DFT results

LDA run on normal spinel MgAl₂O₄, (001) biaxial strain, ε∥ = -4.5%, ε⊥ = 0 finished: direction-averaged hole mass mh (harmonic mean) = 1.835 m_e
r2SCAN run on ordered Sn₀.₆₂₅Si₀.₃₇₅ in P4̄3m (remark: doubtful: it includes the strain energy of another functional's geometry) finished: formation energy from the elements = 0.15 eV per atom
PBE+rVV10L run on 2H-SnS2 in P-3m1, -1% biaxial strain in the (0001) plane finished: direction-averaged hole mass mh (harmonic mean) = 0.591 m_e, ΔE vs. the undeformed cell = 2.195 meV/atom, mean in-plane stress σ∥ (positive = tensile) = -1.474 GPa
PBE run on BaCu₂S₂ in I4/mmm, -1.5% (001) biaxial strain finished: ΔE vs. the undeformed cell = 3.446 meV/atom, mean in-plane stress σ∥ (positive = tensile) = -1.868 GPa
PBE run on tetragonal rutile SnO₂, at a pressure of 1.5 GPa finished: calculated Eg (direct) = 1.035 eV; vs measured: SnO2 (rutile, P42/mnm) at ambient pressure: band gap = 3.5 eV
PBEsol run on ZnTe in F-43m finished: longitudinal sound speed in the polycrystalline material = 3.817 km s⁻¹, polycrystalline shear wave velocity = 2.064 km s⁻¹, θD from the mean sound velocity = 226.1 K; vs measured: longitudinal speed of sound = 3.8 km/s (298 K), Debye temperature = 225 K (cubic, single crystal)
optB88-vdW run on ScInN2 in P-4m2, -1% biaxial strain in the (001) plane finished: direction-averaged hole mass mh (harmonic mean) = 1.053 m_e
PBEsol run on B1 ZrN, -1% (001) biaxial strain finished: density = 7.529 g/cm^3, mean nearest-neighbour distance = 2.253 Å, minimum first-shell coordination distance d_min of Zr = 2.253 Å, distance from zirconium to the furthest atom in its first coordination sphere = 2.285 Å, perpendicular strain ε⊥ along the (001) normal = 0.405 %; vs measured: unstrained ZrN (cubic, Fm-3m): density = 7.09 g/cm³ (298 K)
PBE run on HfSiC₂ in P4̄m2 finished: calculated bandgap energy = 0.00 eV
PET-OMAD-S (machine-learned potential) run on Föppl-structure LiO finished: K0 = 77 GPa; vs measured: bulk modulus = 94.77 GPa (powder, synchrotron XRD in a diamond anvil cell to 57 GPa)
PBEsol run on NiRuCu₂ in I4/mmm finished: lowest Γ-point phonon frequency excluding acoustic modes (imaginary reported as negative) = 171.2 1/cm
PBEsol run on Ta₂Re₃ in R3̄m finished: lowest Γ-point phonon frequency excluding acoustic modes (imaginary reported as negative) = 140.6 1/cm, ρab (phonon-limited, 300 K) = 13.76 μΩ cm, phonon contribution to the c-axis resistivity at room temperature = 13.35 μΩ cm, electron-phonon coupling parameter = 0.518, mean free path of electrons at room temperature = 7.045 nm
r2SCAN run on AlBN₂ in P4̄m2, +2% (110) biaxial strain finished: cell volume per atom = 8.2 Å^3/atom
r2SCAN run on BaNi₂P₂ in I4/mmm finished: DOS within ~0.2 eV of EF = 0.678 states/eV per atom, ħω_p (directional average) = 4.968 eV, intraband plasma energy for polarisation parallel to the basal plane = 5.645 eV, c-axis unscreened plasma energy = 3.214 eV, orientation-averaged ρλ product = 10.62 10⁻¹⁶ Ω m², resistivity–mean free path product in the basal plane = 8.258 10⁻¹⁶ Ω m²
r2SCAN run on Ta₂NbN₃ in P6̄m2 finished: formation energy from the elements = -1.34 eV per atom
WC run on TaMo in P4/nmm (remark: doubtful: it includes the strain energy of another functional's geometry) finished: formation energy from the elements = -0.13 eV per atom